Computed values

[PBEsol] B5AlSb3As3 in P3m1: wavenumber of the lowest-lying optical phonon at the Brillouin zone centre (negative if imaginary) = 22.01 cm⁻¹
[r²SCAN] HgCdSeTe in R3m: wavenumber of the lowest-lying optical phonon at the Brillouin zone centre (negative if imaginary) = 22.10 cm⁻¹
[PET-OMat-S (machine-learned potential)] LiCr2IO6 in R3: wavenumber of the lowest-lying optical phonon at the Brillouin zone centre (negative if imaginary) = 147.9 cm⁻¹
[MACE-MPA-0 (machine-learned potential)] Ru2Co4Ni in R3m: wavenumber of the lowest-lying optical phonon at the Brillouin zone centre (negative if imaginary) = 61.25 cm⁻¹
[SevenNet-l3i5 (machine-learned potential)] VNi5 in F-43m: wavenumber of the lowest-lying optical phonon at the Brillouin zone centre (negative if imaginary) = -85.54 cm⁻¹
[MACE-MPA-0 (machine-learned potential)] Mg2Pb3S3Se2 in Imm2: wavenumber of the lowest-lying optical phonon at the Brillouin zone centre (negative if imaginary) = -119.6 cm⁻¹
[AM05] beta-carborundum, (111) plane strained biaxially by -1%: wavenumber of the lowest-lying optical phonon at the Brillouin zone centre (negative if imaginary) = 797.2 cm⁻¹, relative permittivity ε_r (electronic contribution, averaged over directions) = 7.007, polarization-averaged long-wavelength refractive index = 2.647, optical anisotropy Δn (n_e − n_o) = 0.016; vs expt.: unstrained SiC (3C, F-43m): electronic permittivity = 6.38 (298 K); unstrained SiC (cubic, F-43m): refractive index = 2.65 (at 589 nm); unstrained SiC (moissanite, P63mc): size of the birefringence = 0.043 (synthetic)
[r2SCAN+D3(BJ)] C34H42N6NiS4 in P-1, at 0.5 GPa: wavenumber of the lowest-lying optical phonon at the Brillouin zone centre (negative if imaginary) = 33.26 cm⁻¹
[HSEsol] RhCu2Al4 in Cmmm: wavenumber of the lowest-lying optical phonon at the Brillouin zone centre (negative if imaginary) = 103.0 cm⁻¹
[HSE06] LaNi4Ag in F-43m: wavenumber of the lowest-lying optical phonon at the Brillouin zone centre (negative if imaginary) = 109.2 cm⁻¹
[SevenNet-l3i5 (machine-learned potential)] MoRh5 in Cmmm: wavenumber of the lowest-lying optical phonon at the Brillouin zone centre (negative if imaginary) = 85.74 cm⁻¹
[LDA] SiHBr3 in P63, P = 8 GPa: wavenumber of the lowest-lying optical phonon at the Brillouin zone centre (negative if imaginary) = 74.64 cm⁻¹
[PBEsol] ScRh4Ga3 in R-3m: wavenumber of the lowest-lying optical phonon at the Brillouin zone centre (negative if imaginary) = 114.3 cm⁻¹
[PET-OMat-S (machine-learned potential)] SrCaNI in P-6m2: wavenumber of the lowest-lying optical phonon at the Brillouin zone centre (negative if imaginary) = 44.52 cm⁻¹
[Stillinger-Weber (force field)] Cd6HgSe7 in R3m: wavenumber of the lowest-lying optical phonon at the Brillouin zone centre (negative if imaginary) = 27.10 cm⁻¹
[HSE06] HfZr3Pb2As2 in P3m1: wavenumber of the lowest-lying optical phonon at the Brillouin zone centre (negative if imaginary) = 54.84 cm⁻¹
[PBEsol] CsSrH3 in Pm-3m, [001] axis strained by +2%, remaining dimensions unchanged: wavenumber of the lowest-lying optical phonon at the Brillouin zone centre (negative if imaginary) = 60.08 cm⁻¹, relative permittivity ε_r (electronic contribution, averaged over directions) = 3.412, polarization-averaged long-wavelength refractive index = 1.847, optical anisotropy Δn (n_e − n_o) = 0.002
[PBEsol] Ag3In2 in C2/m: wavenumber of the lowest-lying optical phonon at the Brillouin zone centre (negative if imaginary) = -29.85 cm⁻¹
[PBEsol] Sc2FeAl4Sn2 in I4/mmm: wavenumber of the lowest-lying optical phonon at the Brillouin zone centre (negative if imaginary) = 64.68 cm⁻¹
[MACE-MPA-0 (machine-learned potential)] Fe3MnNi8 in C2/m: wavenumber of the lowest-lying optical phonon at the Brillouin zone centre (negative if imaginary) = 124.3 cm⁻¹
[AM05] CuCPS in R3m: wavenumber of the lowest-lying optical phonon at the Brillouin zone centre (negative if imaginary) = 22.57 cm⁻¹
[PET-OMat-S (machine-learned potential)] PbCoS2 in P4/nmm: wavenumber of the lowest-lying optical phonon at the Brillouin zone centre (negative if imaginary) = -48.63 cm⁻¹
[EAM (force field)] TaMoNiAl9 in R3 (remark: doubtful: it relaxed to a cell whose proportions differ from the given one's by over 8%): wavenumber of the lowest-lying optical phonon at the Brillouin zone centre (negative if imaginary) = 49.75 cm⁻¹
[PET-OMAD-S (machine-learned potential)] InGa5BSb7 in R3m: wavenumber of the lowest-lying optical phonon at the Brillouin zone centre (negative if imaginary) = 18.80 cm⁻¹
[r²SCAN] GeSiO4 in I41md, ε_biax = +3% in the (001) plane, all other strains zero: wavenumber of the lowest-lying optical phonon at the Brillouin zone centre (negative if imaginary) = 174.3 cm⁻¹, relative permittivity ε_r (electronic contribution, averaged over directions) = 3.697, polarization-averaged long-wavelength refractive index = 1.923, optical anisotropy Δn (n_e − n_o) = 0.062
[MACE-MPA-0 (machine-learned potential)] Sn2NbPbO6 in P4mm: wavenumber of the lowest-lying optical phonon at the Brillouin zone centre (negative if imaginary) = -128.9 cm⁻¹
[PBEsol] RaSnF6 in R-3: wavenumber of the lowest-lying optical phonon at the Brillouin zone centre (negative if imaginary) = 82.04 cm⁻¹
[MACE-MPA-0 (machine-learned potential)] Al8AsPS4 in Amm2: wavenumber of the lowest-lying optical phonon at the Brillouin zone centre (negative if imaginary) = -48.44 cm⁻¹
[r²SCAN] Na5NpO6 in C2/m, (100) plane strained biaxially by +1.5%: wavenumber of the lowest-lying optical phonon at the Brillouin zone centre (negative if imaginary) = 51.03 cm⁻¹, relative permittivity ε_r (electronic contribution, averaged over directions) = 3.184, polarization-averaged long-wavelength refractive index = 1.784
[WC] TlIn4I5 in R-3m: wavenumber of the lowest-lying optical phonon at the Brillouin zone centre (negative if imaginary) = 27.22 cm⁻¹
[SevenNet-0 (machine-learned potential)] MnRh2In in P4/mmm, +1% biaxial strain in the (001) plane: wavenumber of the lowest-lying optical phonon at the Brillouin zone centre (negative if imaginary) = 113.7 cm⁻¹
[r²SCAN] strontium lanthanum gallate in I4mm: wavenumber of the lowest-lying optical phonon at the Brillouin zone centre (negative if imaginary) = 99.89 cm⁻¹, relative permittivity ε_r (electronic contribution, averaged over directions) = 4.213, polarization-averaged long-wavelength refractive index = 2.053, optical anisotropy Δn (n_e − n_o) = 0.039; vs expt.: SrLaGaO4 (tetragonal, I4/mmm): electronic permittivity = 4.02 (along c, infrared reflectance); SrLaGaO4 (alloy, I4/mmm): refractive index = 2.0189 (in the basal plane, ellipsometry at 488 nm)